First-principles data

With r²SCAN, we obtain for orthorhombic BaAu2P4 in Fddd, No. 70 (+2% biaxial strain in the (010) plane) an average volume per atom of 23.7 Å^3/atom. Experimentally, unstrained BaAu2P4 (Fddd) has a volume of 22.54 Å³/atom (293 K, diffraction).

Calculations on orthorhombic NbRu4Al3 in Pmmm, No. 47 with GGA-PBEsol yield an average volume per atom of 13.8 Å^3/atom.

Calculations on tetragonal TaHf2W3 in P4/mmm, No. 123 with TPSS yield an average volume per atom of 17.7 Å^3/atom.

Calculations on MgZrIrNi in F-43m with HSE yield an average volume per atom of 15.7 Å^3/atom.

With r2SCAN+rVV10, we obtain for monoclinic SnGe3SeTe3 in Pm, No. 6 (-0.5% biaxial strain in the (001) plane) an average volume per atom of 28.1 Å^3/atom.

With DFT-LDA, we obtain for Sc3N in R-3c an average volume per atom of 16.9 Å^3/atom.

Calculations on TiZrTa2Si2 in I4mm with MACE-MPA-0 (machine-learned potential) yield an average volume per atom of 17.4 Å^3/atom.

With HSE06+D3(BJ), we obtain for orthorhombic SiSe2 in Ibam, No. 72 (at 6 GPa) an average volume per atom of 21.4 Å^3/atom.